Simulation summary

K2CaMgP2 in P-4m2 by QSGW -> theoretical minimum direct band gap 2.951 eV
Zn2HfO4 in C2/m, +0.5% biaxial strain in the (010) plane by DD-RSH-CAM+SOC -> theoretical minimum direct band gap 6.118 eV
RbNaMg2Bi2 in P4mm by HSE06 -> theoretical minimum direct band gap 0.699 eV
AlB2N3 in Imm2, at 2 GPa by WC -> theoretical minimum direct band gap 3.245 eV
Cd2HgSTe2 in I-4m2 by HSE06 -> theoretical minimum direct band gap 0.785 eV
GaBr2I in C2/m, at 4 GPa by GLLB-SC -> theoretical minimum direct band gap 4.286 eV
BaCaW2O8 in I-4m2 by DSH -> theoretical minimum direct band gap 8.313 eV
Ca3SiO in Imma, +2% biaxial strain in the (001) plane by r2SCAN+D3(BJ) -> theoretical minimum direct band gap 0.233 eV [lab value: unstrained Ca3SiO (Imma): band gap = 0.87 eV (powder, diffuse reflectance)]